Calculated properties

We ran TPSS on SnSi3 in P-4m2 (-1.6% uniaxial strain along [100]) and found that its volume is 23.5 Å³/atom. We ran DFT (r2SCAN) on rock salt CdTe and found that its volume is 28.2 Å³/atom. In experiments on CdTe (F-43m), the volume is 34.01 Å³/atom (diffraction). We ran DFT (PBEsol) on Ti3WAl2C2 in P3m1 and found that its volume is 13.4 Å³/atom. When NbSiAs in P4/nmm (-3.6% biaxial strain in the (001) plane, other dimensions held) is calculated with DFT (PBEsol), the density of states within about 0.2 eV of the Fermi level is 0.180 states/eV per atom, the Drude plasma energy (mean over directions) is 2.412 eV, the Drude plasma energy (in the basal plane) is 2.484 eV, the Drude plasma energy (along c) is 2.262 eV, the resistivity times mean free path, ρλ (mean over directions) is 39.74 10⁻¹⁶ Ω m² and the resistivity times mean free path, ρλ (in the basal plane) is 36.39 10⁻¹⁶ Ω m². When fluorite-type SrCl2 in Fm-3m (+3% biaxial strain in the (001) plane) is calculated with DFT (PBEsol), the energy relative to the unstrained cell is 9.846 meV/atom and the mean in-plane stress, positive in tension is 2.271 GPa. When cubic BAs in F-43m (at 7.5 GPa) is calculated with DFT (PBEsol) (remark: without LO-TO splitting), the highest zone-center phonon is 727 cm-1. As measured, BAs (zinc blende, F-43m) at ambient pressure has a highest zone-centre phonon of 698 cm⁻¹ (single crystal, 294 K, Raman spectroscopy). When Ga3Sb2As in I-4m2 is calculated with PET-OMAD-S (machine-learned potential), the shear modulus (Hill average) is 30.04 GPa, the Young's modulus (Hill average) is 75.77 GPa, the elastic constant C11 is 98.45 GPa, the elastic constant C12 is 20.73 GPa, the elastic constant C13 is 39.38 GPa and the elastic constant C33 is 79.86 GPa. When Li3AgBr4 in Pm-3m is calculated with DFT (PBEsol), the elastic Debye temperature is 226.0 K. We ran rev-vdW-DF2 on CdCl2-type CdBr2 (under biaxial strain of +2.4% in the (0001) plane, other dimensions fixed) and found that its calculated smallest direct gap is 2.522 eV. Measurements on unstrained CdBr2 (R-3m) find a band gap of 4.5 eV. When Zn2STe in P3m1 (+1% biaxial strain in the (0001) plane) is calculated with DFT (PBEsol), the lattice constant a is 4.076 Å, the lattice constant c is 6.606 Å, the density is 5.073 g/cm³, the mean distance to the nearest neighbour is 2.408 Å, the shortest distance from Te to its first shell of neighbours is 2.571 Å and the longest distance from Te to its first shell of neighbours is 2.631 Å. We ran DFT (PBEsol) on ε-Ti2N in P4_2/mnm and found that its bulk modulus is 218 GPa. When TiTaRuAl in P4mm is calculated with DFT (r2SCAN), the elastic Debye temperature is 345.8 K.